{"compound": "Al4Ag2MoTi", "space_group": "P4/mmm", "system": "W_Mo center, substitution level 1/4", "method": "optB88-vdW", "remark": "doubtful: it includes the strain energy of another functional's geometry", "substitution energy [eV]": 0.71}
{"compound": "BaNCSCl", "space_group": "P21/m", "method": "DFT-HSE06", "calculated widest gap in the density of states around E_F [eV]": 5.159, "calculated HOMO-LUMO energy gap ΔE_HL [eV]": 5.159}
{"compound": "ordered Cs0.5Rb0.5O", "space_group": "Imm2", "system": "(100) surface plane, slab thickness = 4.2 Å", "method": "DFT-PBE", "remark": "doubtful: it includes the strain energy of another functional's geometry", "surface energy per unit area [J m⁻²]": 0.27}
{"compound": "ordered Sn0.5Si0.25Ge0.25O2", "space_group": "Immm", "method": "DFT-PBE", "remark": "doubtful: it includes the strain energy of another functional's geometry", "formation energy per atom [eV atom⁻¹]": -1.76}
{"compound": "Ta4SiC3", "space_group": "Pm-3m", "method": "MACE-MPA-0 (machine-learned potential)", "formation energy per atom [eV atom⁻¹]": -0.19}
{"compound": "PdPtW", "space_group": "Imm2", "system": "Pd_W[0] center, biaxially strained by -1.2% in the (001) plane (ordered-cell indices), supercell of 27 atoms", "method": "AM05", "electronic density of states near the Fermi level (within about 0.4 eV) [states/eV per atom]": 0.618}
{"compound": "PbFBr", "space_group": "P4/nmm", "method": "rev-vdW-DF2", "cell volume per atom [A^3/atom]": 22.3, "measured": "volume 22.10 Å³/atom (diffraction)"}
{"compound": "Al6SbAs5", "space_group": "P31m", "system": "(10-10) surface plane, slab thickness = 18.3 Å", "method": "revPBE", "valence band maximum below the vacuum level [eV]": 5.05}